Computed values

HSE06 run on Cu4B4TeSe7 (P1, #1) finished: magnetic moment = 0.00 Bohr magnetons per atom
r²SCAN run on TiHfN (Cmmm, #65), (130) facet finished: vacuum work function = 3.97 eV
r2SCAN+U run on MoYO3 (Pnma, #62) finished: magnetic moment = 0.00 Bohr magnetons per atom
Meep, on r2SCAN run on Mn3ScO6 (Ia-3), gap: own, wavelength: 193, period: 100, width: 30, height: 150 finished: wire grid polariser extinction ratio (ER) at 193 nm = 34.9 dB, TM transmittance of the wire grid at 193 nm = 29 %
r2SCAN+U run on V3TaO10 (P1, #1) finished: calculated Eg = 2.18 eV
r2SCAN, of the electrons alone, at long wavelengths run on Bi4Sb2O9 (Aem2, #39) finished: birefringence magnitude = 0.160, RI = 2.463
r²SCAN run on MgAgNa3TeO6 (C2, #5) finished: bulk modulus K = 91 GPa
r2SCAN+U run on alpha-CuMoO4 (P-1) finished: volume = 14.3 Å^3/atom; vs experimental value: volume 12.68 Å³/atom (diffraction)
r2SCAN+rVV10 run on AlGa3Li2As2Te4 (Cm, #8) finished: magnetic moment = 0.00 Bohr magnetons per atom
r2SCAN+rVV10 run on Li2CaB3 (Cmcm), (110) surface finished: surface energy σ = 0.87 J/m²
r2SCAN's bands with HSE06's correction to the gap (with spin-orbit coupling) run on Sn2Ca6NH (Fm-3m, #225), temperature: 600, doping: 19 finished: calculated band gap with SOC (negative for band overlap) = 0.90 eV
HSE06 run on Be4HfN4 (I4/m) finished: calculated Eg = 0.97 eV